ZrPt6Al (space group P4/mmm)
functional: rSCAN
remark: doubtful: it includes the strain energy of another functional's geometry
enthalpy of formation: -0.9 eV atom⁻¹

C40 CrSi2 (space group P6222), -0.5% biaxial strain in the (0001) plane
functional: DFT-LDA
volume: 11 Å3/atom
experiment: unstrained CrSi2 (P6422): volume 12.02 Å³/atom (diffraction)

AgSr₂LaSe₄ (space group No. 10), same cell size and shape as NaSr₂LaSe₄
functional: DFT (PBEsol)
calculated energy band gap: 0.9 eV

MgY₃C (space group No. 221), uniaxially strained by +1% along [110]
functional: SevenNet-0 (machine-learned potential)
remark: without LO-TO splitting
highest phonon wavenumber at q = 0 (without LO–TO splitting): 339 cm-1

CaMnCr₄Se₈ (space group No. 216)
functional: r2SCAN meta-GGA
volume: 23 Å3/atom

Al₄TiSnO₁₀ (space group No. 38)
functional: HSE06 hybrid DFT
ρ: 4.295 g/cm^3
nearest-neighbor distance averaged over all atoms: 1.860 Å
a: 9.864 Å
cell parameter along the b axis: 3.608 Å
lattice parameter c: 9.442 Å
mean distance between the tin site and the 6 closest atoms: 2.053 Å

Mg₃TiAg₄ (space group No. 123)
functional: DFT (PBEsol)
volume: 17 Å3/atom

BaSm₂O₃ (space group No. 164), same cell size and shape as BaLa₂O₃
functional: LDA+U
net spin moment: 1.9 μ_B/atom

Na₂HfWO₆ (space group No. 148)
functional: r2SCAN+D3(BJ)
lowest zone-center optical phonon frequency (negative if imaginary): -26.81 cm-1
⟨ε_∞⟩: 4.730
directionally averaged long-wavelength refractive index: 2.175
optical anisotropy Δn (n_e − n_o): 0.019

Mg₂CdHgZnS₅ (space group No. 8)
functional: DFT-LDA
calculated smallest direct gap: 1.314 eV

ZnSe (space group P3m1), +2% biaxial strain in the (0001) plane
functional: DFT (PBEsol)
remark: doubtful
⟨ε_∞⟩: 7.427
directionally averaged long-wavelength refractive index: 2.725
experiment: unstrained ZnSe (F-43m): electronic permittivity 5.9; unstrained ZnSe (phase not stated): refractive index 2.39 (single crystal, at 10600 nm, cubic)

CaRhP (space group No. 194), same cell size and shape as CaAuP
functional: WC
net spin moment: 0.0 μ_B/atom

KMgBi (space group P4/nmm), at 8 GPa
functional: PET-MAD-S 1.6 (machine-learned potential)
volume: 27 Å3/atom

Ta₂TiCo₉ (space group No. 164), ε_biax = +1.5% in the (0001) plane
functional: r2SCAN+SOC
volume: 12 Å3/atom

Al₂B₅N₆P (space group No. 160), ε_biax = -1.5% in the (0001) plane
functional: PET-OMat-S (machine-learned potential)
volume: 8 Å3/atom

Al₄P₃As (space group No. 160)
functional: LAK
volume: 21 Å3/atom

WNbZrSnS₈ (space group No. 2)
functional: r2SCAN meta-GGA
remark: without LO-TO splitting
highest phonon wavenumber at q = 0 (without LO–TO splitting): 357 cm-1

In₄PAs₂Sb (space group No. 111)
functional: PET-OMAD-S (machine-learned potential)
Voigt–Reuss–Hill shear modulus: 24.32 GPa
E_VRH: 63.15 GPa
second-order elastic constant C11: 74.02 GPa
second-order elastic constant C12: 41.36 GPa
second-order elastic constant C13: 41.70 GPa
second-order elastic constant C33: 71.89 GPa

Al₄As₃Sb (space group No. 25)
functional: DSH
calculated energy band gap: 1.5 eV

CaMgTi₂O₆ (space group No. 146)
functional: revTPSS
remark: doubtful
hole effective mass m_h* harmonically averaged over directions: 1.965 m_e

Ge₂SSe₃ (space group No. 5)
functional: r2SCAN+D3(BJ)-ATM
calculated smallest direct gap: 2.346 eV

AlB2-type manganese diboride
functional: HSE06 hybrid DFT
volume: 8 Å3/atom
experiment: volume 7.93 Å³/atom (diffraction)

Sr₃PCl₃ (space group No. 221)
functional: r2SCAN meta-GGA
enthalpy of formation: -2.3 eV atom⁻¹

Sr₂AlAsO₆ (space group No. 225), uniaxially strained by +1% along [111]
functional: r2SCAN meta-GGA
remark: without LO-TO splitting
highest phonon wavenumber at q = 0 (without LO–TO splitting): 791 cm-1